Simulation summary

* LaCdAsO (P4/nmm), temperature: 300, bands: hse06, carriers: holes, doping: 19: AMSET without the carriers' screening of phonons (r2SCAN's bands fitted to HSE06's, with spin-orbit coupling) mobility of holes at 300 K by AMSET 47 cm²/(V s), mobility of holes at 300 K by AMSET along the second-best axis 64 cm²/(V s), share of polar phonons in the pure crystal's scattering of holes at 300 K 98 %, rate at which polar phonons scatter holes in the pure crystal at 300 K 77.1 per ps, mobility with 10¹⁹ holes per cm³ at 300 K by AMSET 34 cm²/(V s), conductivity with 10¹⁹ holes per cm³ at 300 K by AMSET 54 S/cm
* Ag2CdSiS4 (I-42m): AMSET without the carriers' screening of phonons (r2SCAN's bands fitted to HSE06's, with spin-orbit coupling) mobility of holes at 300 K by AMSET 13 cm²/(V s), peak power factor with holes at 300 K by AMSET 4.7 μW/(cm K²), Seebeck coefficient with 10¹⁹ holes per cm³ at 300 K by AMSET 383 μV/K, peak figure of merit with holes at 300 K for an assumed lattice 0.13, mobility of holes at 300 K by AMSET along the second-best axis 20 cm²/(V s), rate at which polar phonons scatter holes in the pure crystal at 300 K 99.1 per ps
* CdGaSbS (Pmn21), temperature: 300, bands: hse06, carriers: holes, doping: 19: AMSET without the carriers' screening of phonons (r2SCAN's bands fitted to HSE06's, with spin-orbit coupling) mobility of holes at 300 K by AMSET 236 cm²/(V s), mobility of holes at 300 K by AMSET along the second-best axis 101 cm²/(V s), share of polar phonons in the pure crystal's scattering of holes at 300 K 87 %, rate at which polar phonons scatter holes in the pure crystal at 300 K 26.8 per ps, mobility with 10¹⁹ holes per cm³ at 300 K by AMSET 124 cm²/(V s), conductivity with 10¹⁹ holes per cm³ at 300 K by AMSET 199 S/cm
* AgZnGaS₃ (C222), temperature: 300, bands: hse06, carriers: holes, doping: 19: AMSET without the carriers' screening of phonons (r2SCAN's bands fitted to HSE06's, with spin-orbit coupling) mobility of holes at 300 K by AMSET 28 cm²/(V s), mobility of holes at 300 K by AMSET along the second-best axis 28 cm²/(V s), share of polar phonons in the pure crystal's scattering of holes at 300 K 94 %, rate at which polar phonons scatter holes in the pure crystal at 300 K 61.4 per ps, mobility with 10¹⁹ holes per cm³ at 300 K by AMSET 16 cm²/(V s), conductivity with 10¹⁹ holes per cm³ at 300 K by AMSET 26 S/cm
* ZnIn₂SnP₄ (I4̄2m): AMSET without the carriers' screening of phonons (r2SCAN's bands fitted to HSE06's, with spin-orbit coupling) mobility of holes at 300 K by AMSET 202 cm²/(V s), peak power factor with holes at 300 K by AMSET 22.2 μW/(cm K²), Seebeck coefficient with 10¹⁹ holes per cm³ at 300 K by AMSET 288 μV/K, peak figure of merit with holes at 300 K for an assumed lattice 0.38, mobility of holes at 300 K by AMSET along the second-best axis 209 cm²/(V s), rate at which polar phonons scatter holes in the pure crystal at 300 K 15.3 per ps
* Ag₂SiTe₂Se (Cmc2₁), temperature: 300, bands: hse06, carriers: holes, doping: 19: AMSET without the carriers' screening of phonons (r2SCAN's bands fitted to HSE06's, with spin-orbit coupling) mobility of holes at 300 K by AMSET 40 cm²/(V s), mobility of holes at 300 K by AMSET along the second-best axis 27 cm²/(V s), share of polar phonons in the pure crystal's scattering of holes at 300 K 87 %, rate at which polar phonons scatter holes in the pure crystal at 300 K 47.5 per ps, mobility with 10¹⁹ holes per cm³ at 300 K by AMSET 27 cm²/(V s), conductivity with 10¹⁹ holes per cm³ at 300 K by AMSET 44 S/cm
* wurtzite-stannite Cu2CdGeS4 (Pmn21), temperature: 300, carriers: holes, doping: 19: AMSET, without screening, in r2SCAN with spin-orbit coupling mobility of holes at 300 K by AMSET 33 cm²/(V s), Seebeck coefficient with 10¹⁹ holes per cm³ at 300 K by AMSET 317 μV/K, peak power factor with holes at 300 K by AMSET 7.6 μW/(cm K²); vs observed: hole mobility 15 cm²/(V s) (single crystal, 290 K, Hall mobility, Hall effect)
* chalcopyrite zinc germanium phosphide (I4̄2d), temperature: 300, bands: hse06, carriers: holes, doping: 19: AMSET (r2SCAN's bands fitted to HSE06's, with spin-orbit coupling) mobility of holes at 300 K by AMSET 433 cm²/(V s), mobility of holes at 300 K by AMSET along the second-best axis 394 cm²/(V s), share of polar phonons in the pure crystal's scattering of holes at 300 K 87 %, rate at which polar phonons scatter holes in the pure crystal at 300 K 8.4 per ps, mobility with 10¹⁹ holes per cm³ at 300 K by AMSET 143 cm²/(V s), conductivity with 10¹⁹ holes per cm³ at 300 K by AMSET 230 S/cm; vs observed: hole mobility 20 cm²/(V s) (chalcopyrite)